First-principles data

wurtzite aluminium antimonide (space group No. 186), under biaxial strain of +0.5% in the (11-20) plane by DFT-PBE → a-axis length 4.408 Å, c 7.268 Å, theoretical density 4.056 g/cm³, average nearest-neighbour interatomic distance 2.699 Å, shortest Al nearest-neighbour distance 2.699 Å, longest Al–neighbour distance in the first coordination sphere 2.716 Å [measured: unstrained AlSb (F-43m): density 4.26 g/cm³ (300 K)]
CrPtS4 (space group No. 10), under biaxial strain of +3% in the (100) plane, other dimensions fixed by DFT-HSE06 → maximum local spin moment 2.857 Bohr magnetons
InHgO (space group No. 67) by DFT-PBE → density of states within about 0.4 eV of the Fermi energy 0.349 states/eV per atom
GeSSe, 2D form, with the lattice vectors of SnSSe by RPBE → computed direct gap Eg,dir 0.793 eV
Pt2SSe2Te (space group No. 6) by WC → computed band-gap energy 0.0 eV
bcc palladium by vdW-DF2 → computed band-gap energy 0.0 eV [measured: Pd (phase not stated): band gap 0 eV (a metal, no gap)]
TaNb4C5 (space group No. 187) by PET-OMat-S (machine-learned potential) → lowest q = 0 optical phonon frequency ν_opt (minus sign if imaginary) 51.66 cm^-1
R8 elemental silicon (space group No. 148) by MACE-MPA-0 (machine-learned potential) (remark: doubtful: this method may have relaxed the cell to another structure than the given one) → K0 67 GPa [measured: bulk modulus 108 GPa (Si-XII (r8), pressure derivative fixed at 5, compression)]
Pb3ZrTi2O9 (space group No. 25), under biaxial strain of -1% in the (100) plane by DFT-r2SCAN (remark: doubtful) → conduction-band effective mass 1.18 m_e
silicon(IV) oxide (SiO2) (space group No. 70), +1.2% uniaxial strain parallel to [001] by HSE06@PBE → computed direct gap Eg,dir 7.512 eV [measured: unstrained SiO2 (P42/mnm): optical gap 8.75 eV (single crystal, 290 K, optical absorption threshold)]
LuScInN3 (space group No. 44) by PET-MAD-S 1.6+D3(BJ) (machine-learned potential) → ΔHf -1.5 eV/atom
sinoite (disilicon dinitride oxide), under biaxial strain of +1.2% in the (010) plane by DFT-PBEsol (remark: without LO-TO splitting) → highest-frequency Γ mode without LO–TO splitting 1039 cm^-1
CuIn (space group No. 221) by DFT-r2SCAN → density of states within about 0.2 eV of the Fermi energy 0.378 states/eV per atom, total-energy difference E − E_P4/mmm 8.83 meV per atom
HfTiGe2Si2 (space group No. 5), under biaxial strain of +1.2% in the (001) plane by DFT-PBEsol → density of states within about 0.2 eV of the Fermi energy 0.342 states/eV per atom, strain-induced change in total energy 3.952 meV per atom, mean in-plane stress σ∥ (positive = tensile) 3.409 GPa
SnSi7 (space group No. 25), with the lattice vectors of GeSi7 by GFN1-xTB (tight binding) → computed band-gap energy 0.0 eV
CdCuGeSiO6 (space group No. 146) by r2SCAN+rVV10 → net magnetic moment μ 0.1 μB per atom
Au4Al5In3 (space group P-42m) by DFT-PBE → theoretical density 8.496 g/cm³, average nearest-neighbour interatomic distance 2.670 Å, a-axis length 6.268 Å, c 6.305 Å, average distance from the In site to the atoms in its nearest-neighbour shell 2.945 Å
HgZnS2 (space group P63mc) by DFT-PBEsol → Debye characteristic temperature from elastic data 226.1 K
IrPt3Ge4 (space group No. 6) by DFT-PBEsol → density of states within about 0.2 eV of the Fermi energy 0.284 states/eV per atom
romarchite (tin(II) oxide), under biaxial strain of -1% in the (001) plane by r2SCAN+D3(BJ) → a-axis length 3.763 Å, c 4.800 Å, theoretical density 6.582 g/cm³, average nearest-neighbour interatomic distance 2.212 Å, shortest O nearest-neighbour distance 2.212 Å, longest O–neighbour distance in the first coordination sphere 2.212 Å [measured: unstrained SnO (litharge type (B10), P4/nmm): a = 3.796 Å; unstrained SnO (tetragonal, PbO (red) type, P4/nmm): density 6.25 g/cm³]
potassium hexachlorotitanate(IV) (K2TiCl6) (space group No. 14), with the lattice vectors of K2SnCl6 by DFT-r2SCAN (remark: doubtful) → hole conductivity effective mass (directional harmonic mean) 4.549 m_e
YSc2AlN4 (space group No. 69) by DFT-PBEsol (remark: doubtful: the gap is so narrow that the bands may be inverted) → conduction-band effective mass 0.18 m_e
magnesium monoxide (MgO) (space group No. 136), with the lattice vectors of ZnO by DFT-PBEsol → GH 35.82 GPa, Young's modulus (Voigt–Reuss–Hill average) 97.47 GPa, stiffness matrix element C11 128.7 GPa, stiffness matrix element C12 102.9 GPa, stiffness matrix element C13 99.45 GPa [measured: unstrained MgO (Fm-3m): shear modulus 130.2 GPa (experimental value quoted from Sinogeikin and Bass), Young's modulus 310 GPa (ceramic, typical value)]
CoPbH3 (space group Cmcm) by r2SCAN+rVV10 → lowest q = 0 optical phonon frequency ν_opt (minus sign if imaginary) -45.61 cm^-1